Computed values

compound & space group & system & method & remark & result & experiment \\
\hline
TiO2 & P42/nmc & on the lattice of ZrO2 & GGA-PBE & without LO-TO splitting & highest optical phonon frequency at Γ 548 cm-1 & unstrained TiO2 (P42/mnm): highest zone-centre phonon 828 cm⁻¹ (300 K, polarised Raman) \\
CO2 & C2221 & - & vdW-DF-cx & doubtful: it includes the strain energy of another functional's geometry & formation energy per atom -0.85 eV/atom & - \\
Te2SiO6 & P2_1/c, No. 14 & - & MACE-MPA-0 (machine-learned potential) & - & incompressibility 39 GPa & - \\
delafossite CuInO2 & R-3m & +0.75% biaxial strain in the (0001) plane & PET-OMAD-S (machine-learned potential) & - & strain energy per atom 0.917 meV/atom; mean in-plane stress σ∥ (positive = tensile) 1.418 GPa & - \\
ordered CdS0.5Te0.5 & P3m1, No. 156 & - & PET-MAD-S 1.6+D3(BJ) (machine-learned potential) & without LO-TO splitting & highest optical phonon frequency at Γ 259 cm-1 & - \\
SnZn3O4 & P3m1 & - & PBE0@PBE & - & calculated band gap 1.35 eV & - \\
InNbO4 (indium niobate) & Cmc2_1, No. 36 & - & GGA-PBE & - & conduction-band effective mass 0.69 m_0 & - \\
HfPdSe4 (hafnium palladium selenide) & P2/m, No. 10 & (100) biaxial strain, ε = +2% & rev-vdW-DF2 & - & V/N 23.1 Å³ per atom & - \\
ordered Cd0.5Zn0.5S & P3m1, No. 156 & -2.4% strain applied along the [0001] axis & GGA-PBEsol & - & V/N 21.7 Å³ per atom & - \\
LiC & Immm & +2% biaxial strain in the (010) plane & GLLB-SC & doubtful: the differences between the cells may be largely numerical noise or rounding & conduction-band effective mass 0.73 m_0 & - \\
LiBiTi2O6 & P4/mmm & - & GGA-PBE & - & V/N 11.7 Å³ per atom & - \\
ThBiTe (thorium bismuth telluride) & P4/nmm, No. 129 & - & PET-OMat-S (machine-learned potential) & - & GH 27.44 GPa; E_VRH 72.20 GPa; elastic constant C11 95.99 GPa; elastic constant C12 68.24 GPa; elastic constant C13 36.69 GPa; elastic constant C33 113.9 GPa & - \\
L10 NiPd & - & P4/mmm chemical order, 67% hetero-pairs & DFT-LDA & doubtful: it includes the strain energy of another functional's geometry & total energy minus that of the P4/mmm configuration in which 22% of pairs are unlike 9.875 meV/atom & - \\
Mg5Cd2O7 (magnesium cadmium oxide) & I4/mmm, No. 139 & (001) biaxial strain, ε = +3% & GGA-PBE & - & V/N 11.4 Å³ per atom & - \\
BaSb2O6 & P-31m & - & r²SCAN & without LO-TO splitting & highest optical phonon frequency at Γ 661 cm-1 & - \\
PtAsF & - & two-dimensional crystal & GGA-PBE & doubtful & electron affinity 4.12 eV & - \\
intermetallic FeCoPt3Ni3 & P-4m2, No. 115 & - & r²SCAN & - & magnetic moment per atom 1.08 μ_B/atom & - \\
CdMnO2 (cadmium manganese oxide) & R-3m, No. 166 & pressurized to 10 GPa & DFT-LDA & - & magnetic moment per atom 1.24 μ_B/atom & - \\
Mg2Pb3Se5 (magnesium lead selenide) & I4/mmm, No. 139 & +0.8% strain applied along the [100] axis & GGA-PBE & - & harmonic mean of the directional hole effective masses 0.226 m_0; strain energy per atom 0.313 meV/atom; uniaxial stress (tension positive) 0.480 GPa & - \\
HfTi3N4 & C2/m & - & r²SCAN & - & N(E) within ~0.2 eV of EF 0.405 states/eV per atom & - \\
rock-salt niobium monocarbide & - & - & SevenNet-l3i5 (machine-learned potential) & - & V/N 11.4 Å³ per atom & volume 11.16 Å³/atom (diffraction) \\
Ba2TiSnO6 & Fm-3m & on the lattice of Ba2ZrSnO6 & GGA-PBEsol & - & mean nearest-neighbour distance 2.215 angstrom; mean distance between the titanium site and the 6 closest atoms 2.021 angstrom & - \\
AgF (silver(I) fluoride) & Pm-3m, No. 221 & - & WC & doubtful & N(E) within ~0.2 eV of EF 0.153 states/eV per atom & - \\
Ga3TeSeS & - & two-dimensional crystal, strained +0.75% along both in-plane axes & PET-OMat-S (machine-learned potential) & - & strain energy per atom 0.910 meV/atom; average in-plane stress σ2D (+ tensile, − compressive) 0.593 N/m & - \\
ZrV4N5 (zirconium vanadium nitride) & Immm, No. 71 & +2.4% strain applied along the [100] axis & GFN1-xTB (tight binding) & - & strain energy per atom 3.566 meV/atom; uniaxial stress (tension positive) 6.542 GPa & - \\
GeC (germanium carbide) & F-43m, No. 216 & using the SiC cell parameters & r²SCAN & - & harmonic mean of the directional hole effective masses 0.359 m_0; GH 185.3 GPa; E_VRH 468.9 GPa; elastic constant C12 255.8 GPa; elastic constant C44 253.4 GPa; polycrystalline Poisson's ratio ν (Hill average) 0.266 & - \\
Pb2Hg3S5 (lead mercury sulfide) & I-4m2, No. 119 & - & GGA-PBEsol & - & V/N 28.8 Å³ per atom & - \\
SnSiO4 & Cmmm & +1% biaxial strain in the (001) plane & GGA-PBEsol & - & εs 13.1 & - \\
gray selenium & - & (0001) biaxial strain, ε = +1% & rVV10 & - & V/N 27.2 Å³ per atom & unstrained Se (P3121): volume 27.26 Å³/atom (diffraction) \\
In2Ga3AlN6 (indium gallium aluminum nitride) & Cm, No. 8 & (001) biaxial strain, ε = +1.5% & SevenNet-l3i5 (machine-learned potential) & - & V/N 13.1 Å³ per atom & - \\
Mg3Au & P63/mmc & - & GGA-PBE & - & formation energy per atom -0.40 eV/atom & - \\
Si7Ge3Sn4 & Imm2, No. 44 & +1% strain applied along the [010] axis & GGA-PBEsol & - & N(E) within ~0.4 eV of EF 0.108 states/eV per atom; strain energy per atom 0.721 meV/atom; uniaxial stress (tension positive) 0.909 GPa & - \\